Ta2PtAl5 (P4/mmm) was studied in PET-OMAD-S (machine-learned potential), where its Voigt–Reuss–Hill shear modulus equals 70.56 GPa, its Hill Young's modulus EH equals 182.1 GPa, its elastic stiffness coefficient c11 equals 227.8 GPa, its elastic stiffness coefficient c12 equals 154.9 GPa, its elastic stiffness coefficient c13 equals 80.49 GPa and its elastic stiffness coefficient c33 equals 226.6 GPa.
TiTaW2 (P4/mmm) was studied in PET-OMat-S (machine-learned potential), where its elastic stiffness coefficient c44 equals 35.53 GPa, its Poisson's ratio (Hill) equals 0.414, its longitudinal sound speed in the polycrystalline material equals 4.131 km s⁻¹, its transverse elastic wave velocity in the polycrystal equals 1.579 km s⁻¹ and its elastic Debye temperature θD equals 209.1 K.
In experiments on CuZn (Pm-3m), the band gap is 0 eV (metallic, no gap). Within GGA-PBE, β′-CuZn is found to have a computed energy band gap of 0.0 eV.
LiYTe2 (R-3m) was studied in GGA-PBEsol, where its density equals 5.301 g/cm³, its ⟨dNN⟩ equals 3.003 Å, its length of lattice vector a equals 4.276 Å, its unit-cell parameter c equals 20.83 Å and its average Te-site bond length (6 nearest neighbors) equals 3.018 Å.
GaAlN2 (P3m1) ((11-20) plane strained biaxially by +2%, remaining dimensions unchanged) was studied in SevenNet-0 (machine-learned potential), where its strain energy per atom equals 11.69 meV atom⁻¹ and its average in-plane stress (tensile positive) equals 8.085 GPa.
Measurements on AlN (P63mc) find a = 3.111, c = 4.98 Å and a density of 3.3 g/cm³ (wurtzite, 298 K). aluminum nitride was studied in GGA-PBEsol, where its length of lattice vector a equals 3.121 Å, its unit-cell parameter c equals 4.996 Å, its density equals 3.231 g/cm³, its ⟨dNN⟩ equals 1.896 Å, its minimum first-shell distance around N equals 1.896 Å and its maximum first-shell N–neighbour separation r_max equals 1.908 Å.
Within GGA-PBEsol, NaGe2 (P-3m1) is found to have a bulk modulus B0 of 34 GPa.
When FeAs2 (Pnnm) is measured, a = 5.3, b = 5.984, c = 2.882 Å (diffraction, on the paper's own axes). When unstrained FeAs2 (loellingite, Pnnm) is measured, the density is 7.4 g/cm³. löllingite (iron diarsenide) (+3% strain applied along the [100] axis) was studied in GGA-PBEsol, where its length of lattice vector a equals 5.409 Å, its b equals 5.880 Å, its unit-cell parameter c equals 2.815 Å, its density equals 7.629 g/cm³, its ⟨dNN⟩ equals 2.336 Å and its minimum first-shell distance around As equals 2.336 Å.
Within GGA-PBEsol, antifluorite Rb2O (Fm-3m) is found to have a Voigt–Reuss–Hill shear modulus of 9.96 GPa, a Hill Young's modulus EH of 26.62 GPa, an elastic stiffness coefficient c11 of 62.83 GPa, an elastic stiffness coefficient c12 of 9.26 GPa and an elastic stiffness coefficient c44 of 4.38 GPa.
Within PET-OMAD-S (machine-learned potential), In3N2P (P3m1) is found to have a formation energy of 0.1 eV atom⁻¹.
Within GGA-PBEsol, hexagonal close-packed zirconium (+1.2% strain applied along the [11-20] axis) is found to have an average lateral strain of -0.434 %.
β-molybdenum diboride (R-3m) ((0001) plane strained biaxially by +1.5%, remaining dimensions unchanged) was studied in GGA-PBEsol, where its ρ0λ along c equals 7.017 10⁻¹⁶ Ω m², its strain energy per atom equals 8.932 meV atom⁻¹ and its average in-plane stress (tensile positive) equals 10.15 GPa.
magnesium silicide (Fm-3m) (-2.25% strain along [110], no Poisson relaxation) was studied in GGA-PBE, where its strain energy per atom equals 4.188 meV atom⁻¹ and its uniaxial stress (tension positive) equals -2.753 GPa.
Within SevenNet-l3i5 (machine-learned potential), hcp titanium (-0.8% equibiaxial strain in (0001)) is found to have a strain energy per atom of 0.581 meV atom⁻¹ and an average in-plane stress (tensile positive) of -0.661 GPa.
Experimentally, PtS (P42/mmc) has an optical gap of 0.8 eV (298 K). cooperite (platinum(II) sulfide) was studied in optB88-vdW, where its computed energy band gap equals 0.3 eV.
WMoC (I41md) was studied in GGA-PBEsol, where its elastic stiffness coefficient c33 equals 516.5 GPa, its elastic stiffness coefficient c44 equals 161.7 GPa, its unscreened plasma energy averaged over polarisation directions equals 4.839 eV, its Drude plasma frequency for light polarized in the basal plane equals 4.952 eV, its c-axis Drude plasma frequency equals 4.604 eV and its direction-averaged resistivity scaling figure of merit (ρ0λ) equals 11.37 10⁻¹⁶ Ω m².
Within r²SCAN, Ge2SiC (P-4m2) is found to have a length of lattice vector a of 3.570 Å, a unit-cell parameter c of 5.146 Å, a density of 4.693 g/cm³, a ⟨dNN⟩ of 2.149 Å, a minimum first-shell distance around Ge of 2.092 Å and a maximum first-shell Ge–neighbour separation r_max of 2.320 Å.
Within GGA-PBEsol, Sn7Ge (P-43m) is found to have a formation energy of 0.0 eV atom⁻¹.
ZrWAlC (P63mc) (with the lattice vectors of NbWAlC) was studied in GGA-PBEsol, where its resistivity ρ at 300 K equals 28 uOhm cm.
CaCN2 (R-3m) (+4.5% uniaxial strain along [0001]) was studied in HSE06@PBE, where its computed minimum vertical band gap equals 5.384 eV.
Ga4P3As (P-4m2) was studied in GGA-PBEsol, where its formation energy equals -0.4 eV atom⁻¹.
β′-TiNi2Al was studied in r²SCAN, where its λe-ph equals 0.680 and its electron MFP at room temperature equals 2.361 nm.
GeSiC2 (R3m) was studied in GGA-PBE, where its conduction-band effective mass equals 0.30 m0.
When CaTe (Fm-3m) is measured, a = 6.35 Å (NaCl type, 298 K) and the density is 4.33 g/cm³ (B1). rock-salt calcium telluride (Fm-3m) was studied in GGA-PBEsol, where its length of lattice vector a equals 6.297 Å, its density equals 4.460 g/cm³, its ⟨dNN⟩ equals 3.149 Å, its minimum first-shell distance around Ca equals 3.149 Å and its maximum first-shell Ca–neighbour separation r_max equals 3.149 Å.